## Ca2In2O5 [Ima2]
DFT (PBEsol) results
density: 5.124 g/cm³
mean distance to the nearest neighbour: 2.121 Å
lattice constant a: 14.97 Å
lattice constant b: 5.872 Å
lattice constant c: 5.747 Å
mean distance from the Ca site to its 7 nearest neighbours: 2.536 Å

## ordered Mg0.5Cd0.5Cl2, atomically thin sheet, uniaxial strain of +1% in the sheet plane, transverse to the shortest primitive vector
PET-OMAD-S+D3(BJ) (machine-learned potential) results
energy relative to the unstrained cell: 0.408 meV/atom
uniaxial stress, positive in tension: 0.327 N/m

## nickel bismuthide [Fm-3m, cubic]
MACE-MPA-0 (machine-learned potential) results
volume: 20 Å³/atom

## tetramanganese nitride [P-43m, cubic]
DFT-LDA results
volume: 10 Å³/atom
experiment: Mn4N (Pm-3m): volume 11.57 Å³/atom (diffraction)